Simulation summary

Crystal & Space group & Case & measured & Method & Remark & Result \\
\hline
CsRbSc6Hf4N12 & P2/m & - & - & r²SCAN & - & calculated density 7.24 g/cm^3; crystal binding energy relative to isolated atoms 6.36 eV/atom \\
strontium bismuth vanadium oxide (Sr$_{18}$BiV$_{11}$O$_{48}$) & Cm & - & - & HSE & - & computed energy gap 4.1 eV \\
Mg11Zn4VSe16 & I4/mmm & - & - & r²SCAN & - & shear modulus G 46 GPa; Young modulus 113 GPa \\
SrZnBeO3 & Cc & - & - & r²SCAN & - & formation energy from the elements -2.5 eV/atom \\
magnesium cobalt iron oxide (MgCoFeO$_{4}$) & Imma & - & - & r²SCAN & - & bulk modulus 194 GPa \\
CuHg$_{2}$ITe$_{2}$ & Cmc2$_{1}$ & H$_{i}$ center & - & r²SCAN+rVV10, against HSE06's band edges & - & donor energy level below the bottom of the conduction band 0.29 eV; acceptor ionisation energy (E$_{A}$ − E$_{V}$) 0.71 eV; min(E$_{T}$ − E$_{V}$, E$_{C}$ − E$_{T}$) for the deepest defect level 0.29 eV; defect formation energy of interstitial hydrogen in the +1 charge state for E$_{F}$ at the top of the valence band 1.17 eV \\
tantalum nickel telluride (TaNi$_{5}$Te$_{2}$) & I4/mmm & - & - & a learned potential, on a structure that the potential relaxed and DFT didn't & - & MLIP-relaxed volume (no DFT relaxation) 16.28 Å³/atom; E$_{f}$ (MLIP energy and geometry, not DFT-relaxed) -0.209 eV/atom; ML-potential decomposition energy (negative if stable, structure relaxed by the potential and not by DFT) 97 meV/atom \\
EuIn$_{14}$Se$_{16}$SiTe$_{8}$ & P1 & - & - & r²SCAN+rVV10 & - & computed energy gap 0.1 eV \\
CsSc3Sb2Te2 & R-3m & - & - & r²SCAN+rVV10 & - & E$_{surf}$ for the lowest-energy termination of the most easily formed face 0.48 J/m2 \\
sodium silver antimonide (Na$_{2}$AgSb) & Cmcm & - & volume = 26.50 Å³/atom (diffraction) & r²SCAN+rVV10 & - & mean atomic volume 26 Å³/atom \\
Ni11Pt20Cu4Au4Zn3 & C2/m & - & - & r²SCAN & the magnetic order is undecided & maximum local moment m$_{max}$ 1.13 μ_B; spontaneous magnetization 0.32 T; unsigned degree of spin polarisation at E$_{F}$ 45 %; min(E$_{non}$-FM) − E$_{FM}$ 0.0 meV per magnetic atom \\
nickel vanadium oxide (Ni$_{3}$V$_{2}$O$_{8}$) & R$\bar{3}$m & - & Ni3V2O8 (Kagome staircase, commensurate antiferromagnetic state, Cmce): band gap = 2.35 eV (single crystal, 1.6 K, optical absorption) & r²SCAN+U & - & computed E$_{g}$ (direct) 2.93 eV \\
Ca4Ta2O9 & P21/c & - & - & r²SCAN & - & decomposition energy (negative if stable) -32 meV/atom \\
NbO$_{6}$RbTe & P$\bar{4}$m2 & - & - & r²SCAN+rVV10 & - & formation energy from the elements -2.1 eV/atom \\
Ca7Mg16GeF48 & P1 & - & - & r²SCAN0 & - & calculated density 2.96 g/cm^3 \\
LiBeVO4 & I-4 & neutral O vacancy, O-rich & - & PBE0 & - & E$_{form}$ 5.2 eV \\
lanthanum zirconium nitride (La$_{2}$Zr$_{3}$N$_{6}$) & C2/m & - & - & r²SCAN & - & bulk modulus 162 GPa \\
LuAuO2 & R-3m & - & - & HSE & - & hole Fermi surface complexity factor (HSE06) 11.7; m$_{h}$* in the lightest direction (HSE06) 0.49 m₀; m$_{h}$* in the heaviest direction (HSE06) 2.75 m₀; smallest HSE06 direct gap between the top two valence bands near the band edge 1.07 eV; assured N$_{v}$*K* for holes (HSE06) 11.2; assured hole DOS mass m$_{dh}$ calculated with the HSE06 hybrid functional 2.90 m₀ \\
cesium tin selenide (Cs$_{2}$SnSe$_{3}$) & C2/m & - & - & r²SCAN+rVV10 & - & net spin moment 0.0 μ_B/atom \\
Bi$_{7}$Cu$_{11}$S$_{23}$Sb$_{5}$ & Pm & - & - & r²SCAN & - & mean atomic volume 22 Å³/atom \\
cobalt zirconium oxide (Co$_{2}$ZrO$_{6}$) & Pbcn & - & - & r²SCAN & the magnetic order is undecided & net spin moment 0.2 μ_B/atom \\
yttrium palladium indium oxide (Y$_{8}$PdIn$_{7}$O$_{24}$) & P$\bar{1}$ & (111) surface & - & r²SCAN & may be polar & surface formation energy 1.3 J/m2 \\
hafnium carbide (Hf$_{6}$C$_{5}$) & C2/m & - & - & r²SCAN & - & bulk modulus 209 GPa \\
mercury cadmium indium selenide (HgCd$_{3}$In$_{8}$Se$_{16}$) & P$\bar{4}$2m & - & - & r²SCAN & - & high-frequency dielectric constant ε$_{∞}$ (r2SCAN) 6.91 \\
Ac$_{2}$Ba$_{8}$In$_{5}$O$_{20}$Sb & Pmmm & - & - & r²SCAN & - & mean atomic volume 17 Å³/atom \\
copper titanium oxide (Cu$_{3}$TiO$_{4}$) & C2/m & - & - & r²SCAN & - & net spin moment 0.0 μ_B/atom \\
hexagonal Y2O2S & P-3m1 & - & band gap = 4.8 eV & HSE & - & computed E$_{g}$ (direct) 4.40 eV; computed E$_{g}$^SOC 4.11 eV \\
wolframite-type GaO$_{4}$Ta & P2/c & Ne$_{i}$ center & - & r²SCAN, against HSE06's band edges & - & donor energy level below the bottom of the conduction band 4.23 eV \\
Cu$_{2}$GeMgSe$_{4}$ & I$\bar{4}$ & - & - & r²SCAN+rVV10, with faces that a learned potential relaxed and DFT didn't & - & 5 nm particle formation energy from slabs optimized with a machine learning potential rather than DFT -0.448 eV/atom \\
promethium cadmium fluoride (Pm$_{2}$Cd$_{3}$F$_{12}$) & P$\bar{3}$ & - & - & r²SCAN+rVV10 & - & formation energy from the elements -3.5 eV/atom \\
Zr4Pb3C2 & P-6m2 & - & - & r²SCAN & - & calculated density 9.27 g/cm^3; decomposition energy (negative if stable) 50 meV/atom; crystal binding energy relative to isolated atoms 5.82 eV/atom; density of states at the Fermi level 0.42 per eV per atom \\
barium iron molybdenum oxide (Ba$_{4}$FeMo$_{3}$O$_{16}$) & P$\bar{4}$ & - & - & r²SCAN+U & - & shear modulus G 24 GPa; Young modulus 65 GPa \\